DFT results

Ag1 Cs2 Fr3 P1 Sb1 (space group R3m, no. 160) was studied in HSE, where its theoretical Eg equals 1.07 eV.
rock-salt CdTe ((110) in-plane biaxial strain of +1.5%) was studied in HSE, where its theoretical Eg equals 0.00 eV. In the lab, unstrained CdTe (zinc blende, F-43m) shows a band gap of 1.5 eV.
Te2 Ti1 (space group P63mc, no. 186) was studied in HSE, where its theoretical Eg equals 0.00 eV. In experiments on Te2 Ti1 (P-3m1), the band gap is 0 eV (metallic, no gap).
Within r²SCAN, ordered SrMgZn0.5Hg1.5Si2 (space group P1, no. 1) (Cm chemical order, 39% hetero-pairs) is found to have a theoretical Eg of 0.00 eV.
Br1 Ir1 Te1 (space group P3m1, no. 156) was studied in r²SCAN, where its theoretical Eg equals 1.37 eV.
Cu2 O5 Sr2 (space group Pbam, no. 55) (uniaxially strained by -3% along [001], zero transverse strain) was studied in GGA-PBEsol, where its theoretical Eg equals 0.00 eV.
Ca1 Cu2 Ge2 Sc1 (space group P-3m1, no. 164) was studied in WC, where its theoretical Eg equals 0.00 eV.
Within HSE, Sb3 Sc1 Se6 (space group R-3m, no. 166) is found to have a theoretical Eg of 0.36 eV.
Within WC, Mn1 Te1 (space group P63/mmc, no. 194) ((0001) in-plane biaxial strain of +2%) is found to have a theoretical Eg of 0.00 eV. As measured, unstrained Mn1 Te1 (P63/mmc) has a band gap of 1.3 eV (approximate).
ordered Hg0.75Zn0.25Se0.75Te0.25 (space group Pm, no. 6) was studied in HISS, where its theoretical Eg equals 0.63 eV.
Within r²SCAN, BaNi3 (space group R-3m) (-1.5% biaxial strain in the (0001) plane) is found to have a theoretical Eg of 0.00 eV.
Within HSE, Rb3KCu2Sb2 (space group Pm) (-2.4% uniaxial strain along [100]) is found to have a theoretical Eg of 1.79 eV.
6R-TaSe2 (uniaxially strained by +1% along [11-20]) was studied in rVV10, where its theoretical Eg equals 0.00 eV. As measured, unstrained TaSe2 (P63/mmc) has a band gap of 0 eV (a metal, no gap).
Within SOGGA11-X, C1 S2 (space group Pa-3, no. 205) ((001) in-plane biaxial strain of -0.8%) is found to have a theoretical Eg of 6.06 eV.
As1 Na2 O4 Y1 (space group P2/m, no. 10) was studied in r²SCAN, where its theoretical Eg equals 1.71 eV.
NaAlSiSe4 (space group I-4) (on the lattice of AgAlSiSe4) was studied in HSE, where its theoretical Eg equals 3.60 eV.